Simulation summary

- Y₄Hf₃MnO₁₄ (No. 166): PBE+U magnetic moment 0.14 μ_B/atom
- MnPtNi₂ (No. 25), +2% biaxial strain in the (001) plane: DFT-LDA magnetic moment 1.26 μ_B/atom
- Ba₂Y₂Fe₄O₁₁ (No. 65): r2SCAN meta-GGA magnetic moment 0.00 μ_B/atom
- CoCu (No. 194), +1.6% uniaxial strain along [1-100]: r2SCAN meta-GGA magnetic moment 0.92 μ_B/atom
- MnCoPt₂ (No. 47): DFT-LDA magnetic moment 0.00 μ_B/atom
- ordered MnP₀.₅As₀.₅ (No. 31), -1.5% biaxial strain in the (001) plane: GGA-PBEsol magnetic moment 0.71 μ_B/atom
- MnNbS₄ (No. 38), +2.4% biaxial strain in the (100) plane, other dimensions held: GGA-PBE magnetic moment 0.00 μ_B/atom
- Fe₂Ni₃ (No. 164): WC magnetic moment 1.41 μ_B/atom [expt.: Fe0.4Ni0.6 (alloy, Fm-3m): saturation moment per atom 1.5 μB (magnetisation)]
- La₃Ni₃Si₇ (No. 38): GGA-PBE magnetic moment 0.00 μ_B/atom
- Ba3Ru2O7 (I4/mmm), on the lattice of Sr3Ru2O7: optB88-vdW magnetic moment 0.27 μ_B/atom
- cohenite (iron carbide): DFT-LDA magnetic moment 1.41 μ_B/atom [expt.: saturation moment per atom 1.2 μB (cementite, 291 K, average per Fe atom at 18 C)]
- chromium vanadate (No. 65): GGA-PBEsol magnetic moment 0.50 μ_B/atom
- hexagonal Laves phase TiFe₂, +2% biaxial strain in the (11-20) plane: GGA-PBEsol magnetic moment 0.36 μ_B/atom
- CeZn₅ (No. 191): DFT-LDA magnetic moment 0.10 μ_B/atom
- KBiRu₂O₆ (No. 44), -4.5% uniaxial strain along [001]: GGA-PBEsol magnetic moment 0.32 μ_B/atom
- Pd₅Co₃Ni₂ (No. 65): GGA-PBEsol magnetic moment 0.90 μ_B/atom
- MnPtTe2 (Pmma), +1% uniaxial strain along [100]: vdW-DF-cx magnetic moment 0.82 μ_B/atom
- L11 CoPt, spins ferromagnetic: MS2 magnetic moment 1.03 μ_B/atom [expt.: CoPt (tetragonal, P4/mmm): saturation moment per atom 1.18 μB (low temperature)]
- MnFePt₂ (No. 119): RPBE magnetic moment 0.13 μ_B/atom
- InMn₂AlSn₂ (No. 99), spins alternating (001) planes: DFT-LDA magnetic moment 0.00 μ_B/atom
- chromium dihydride (No. 225): DFT-LDA (remark: not the ground state; doubtful) magnetic moment 0.00 μ_B/atom
- LaFeAl₂O₆ (No. 121): SCAN (remark: not the ground state) magnetic moment 0.50 μ_B/atom
- LaMn₂Si₂ (No. 139), -1.5% biaxial strain in the (001) plane: GGA-PBEsol magnetic moment 0.65 μ_B/atom [expt.: unstrained LaMn2Si2 (ThCr2Si2 type, I4/mmm): saturation moment per atom 0.616 μB (powder, 4.2 K, at 20 kOe, Faraday method)]
- calcite-type iron borate, +0.8% uniaxial strain along [0001]: GGA-PBEsol (remark: not the ground state) magnetic moment 0.92 μ_B/atom